DFT results

[r²SCAN+U] Mn₂Si(P₂O₇)₂ (C2/c, No. 15): DOS effective mass md* of the conduction band = 0.51 m0, NC (300 K) = 9.1e+18 cm^-3, energy distance to the next-lowest conduction band with the same spin orientation = 0.60 eV, mh* = 17 m0, DOS effective mass m*_DOS (holes) = 11 m0, valence-band effective DOS at 300 K = 9e+20 cm^-3
[r²SCAN] BaLaAgSi₃ (Fmmm, No. 69): reflectivity at 450 nm = 43 %, reflectivity at 550 nm = 46 %, reflectivity at 633 nm = 40 %, reflectivity at 650 nm = 39 %
[r²SCAN] LaZnIn₃ (I4̄m2, No. 119): density of states at the Fermi level = 0.28 per eV per atom
[r²SCAN] Sr₂Pt₄InAs₃ (P4̄m2, No. 115): ρλ figure of merit along the worst transport axis = 25.2 ×10⁻¹⁶ Ω m²
[r²SCAN] Sr₂PdIn₂Sn₄ (I4/mmm, No. 139): unscreened Drude ħω_p = 4.64 eV, unscreened plasma energy (minimum over polarisation directions) = 3.92 eV, energy of the lowest-lying plasmon = 11.86 eV, localized surface plasmon resonance quality factor −ε1/ε2 at 633 nm = 0.34, solar energy absorption of an opaque layer = 32 %, visible transmittance T_vis at a film thickness of 10 nm = 20 %
[r²SCAN] ScZrPt₂Sn₂ (R3m, No. 160) (remark: metallic, and in good metals electrons carry most of the heat): bulk modulus divided by modulus of rigidity = 2.52, longitudinal sound velocity = 4.53 km/s, vt = 2.31 km/s, Debye sound velocity vD = 2.59 km/s, TD = 276 K, lower limit of lattice thermal conductivity = 0.66 W/m·K
[r²SCAN+U shifted to the HSE06 gap] Mg₂CoO₄ (Fd3̄m, No. 227): direct absorption coefficient at 589 nm = 0.00 per μm, theoretical maximum power conversion efficiency of a 0.5 μm thick solar cell from direct absorption = 7.6 %
[r²SCAN] Ba₂Cu₃Zn (Fmmm, No. 69): mean Ba Bader volume = 28.7 Å³, mean Cu Bader volume = 23.8 Å³, mean Zn Bader volume = 24.2 Å³
[r²SCAN+rVV10] C₁₂H₁₁N₅O₂S (Pc, No. 7): 2p orbital population per N atom (occupied states) = 3.2, barycentre of the filled part of the N 2p band referenced to the valence band edge Ev = -5.97 eV, 3p orbital population per S atom (occupied states) = 4.4, barycentre of the filled part of the S 3p band referenced to the valence band edge Ev = -1.35 eV
[r²SCAN] YRh₄Ga₆ (P6̄m2, No. 187): unscreened Drude ħω_p = 4.36 eV, unscreened plasma energy (minimum over polarisation directions) = 3.06 eV, energy of the lowest-lying plasmon = 14.90 eV, localized surface plasmon resonance quality factor −ε1/ε2 at 633 nm = 0.29, solar energy absorption of an opaque layer = 35 %, visible transmittance T_vis at a film thickness of 10 nm = 26 %
[r²SCAN] La₂MgRh₄P₃ (P4̄m2, No. 115): La 5d PDOS at EF (states/eV/La atom) = 0.45, La 4f PDOS at EF (states/eV/La atom) = 0.079, Rh 4d PDOS at EF (states/eV/Rh atom) = 0.50, P 3p PDOS at EF (states/eV/P atom) = 0.26
[r²SCAN] Ca3Ce2UN6 (C2/m): avg. Bader charge (Ca) = 1.46 e, avg. Bader charge (Ce) = 1.91 e, avg. Bader charge (U) = 2.31 e, avg. Bader charge (N) = -1.75 e
[r²SCAN] CsRbNpO₄ (I4mm, No. 107), 237Np Mössbauer effect: neptunium isomer shift referenced to NpAl₂ = -58 mm/s
[r²SCAN] Li₃Ce₂PuS₆ (C2/m, No. 12): formation energy = -2.0 eV per atom
[r²SCAN+U] Ag5Cr2F12 (C2/m): shear modulus of elasticity = 12.2 GPa, Young's modulus of elasticity = 34.3 GPa, Poisson's ratio = 0.40, ρ_calc = 5.32 g/cm^3, hydrostatic bulk modulus = 53.9 GPa, universal anisotropic index = 3.9
[HSE06] GdYV₂O₈ (I4̄m2, No. 119): computed min. direct gap = 4.47 eV
[HSE06] Magnéli phase V₅O₉ (P1̄, No. 2): computed band gap = 0.8 eV; vs expt.: band gap 0.2 eV
[r²SCAN+rVV10] Cs₂Ti₂S₉ (R3, No. 146): mean atomic volume = 27 A^3/atom; vs expt.: volume 26.77 Å³/atom (153 K, diffraction)
[r²SCAN] BaGa4O7 (Pmn21): 2p orbital population per O atom (occupied states) = 5.0, barycentre of the filled part of the O 2p band referenced to the valence band edge Ev = -1.86 eV
[r²SCAN] RhPt₇ (Fm3̄m, No. 225): unscreened Drude ħω_p = 7.51 eV, localized surface plasmon resonance quality factor −ε1/ε2 at 633 nm = 1.0, solar energy absorption of an opaque layer = 20 %, visible transmittance T_vis at a film thickness of 10 nm = 16 %, ⟨ε2^inter⟩ (800–2500 nm) = 55
[r²SCAN] YV₂Pd₉ (P4/mmm, No. 123): largest spin magnetic moment in an atom-centered sphere = 1.74 μB
[r²SCAN] Sc₂HfB₆ (P6/mmm, No. 191): mean Sc Bader volume = 9.2 Å³, mean Hf Bader volume = 12.0 Å³, mean B Bader volume = 9.9 Å³
[r²SCAN+rVV10] BaMg₂As₂ (Fddd, No. 70): mean Ba Bader volume = 30.1 Å³, mean Mg Bader volume = 6.9 Å³, mean As Bader volume = 45.9 Å³
[r²SCAN+rVV10] Ac4NiRhBr2 (P2/m): Ac 6d PDOS at EF (states/eV/Ac atom) = 0.65, Ac 5f PDOS at EF (states/eV/Ac atom) = 0.10, Ni 3d PDOS at EF (states/eV/Ni atom) = 0.080, Rh 4d PDOS at EF (states/eV/Rh atom) = 0.062, Br 4p PDOS at EF (states/eV/Br atom) = 0.033
[r²SCAN+U] Ag₂PuO₄ (Cmmm, No. 65): volume magnetization μ0M = 0.18 T
[r²SCAN+rVV10] Rb₃U₂PuS₆ (C2/m, No. 12): formation energy = -1.8 eV per atom
[r²SCAN] FePt₉Al₂ (P4/mmm, No. 123): mean Fe Bader volume = 9.5 Å³, mean Pt Bader volume = 17.4 Å³, mean Al Bader volume = 5.1 Å³
[r²SCAN shifted to the HSE06 gap] K₄V(CN)₆ (P2₁/c, No. 14): refractive index for 589 nm light polarised parallel to the b-axis = 1.66, refractive index along c* at a wavelength of 589 nm = 1.67, refractive index na at 589 nm = 1.68
[r²SCAN+rVV10] C₁₇H₁₇NO (P2₁, No. 4): computed slope of the minimum direct gap vs. ln(V/V0) = 1.65 eV, hydrostatic bulk modulus = 12.3 GPa
[r²SCAN] CsKPdH4 (I-4m2): in-plane electron effective mass m*ab = 0.60 m0, electron effective mass along the c axis = 2.8 m0
[HSE06] Na2Fe(CO3)(PO4) (P21/m): largest absolute integrated magnetization in any Fe atomic sphere = 4.05 μB
[HSE06] CaCu₂Si₈O₂₀ (P4̄2₁c, No. 114): computed min. direct gap = 3.32 eV, computed Eg (with SOC) = 3.31 eV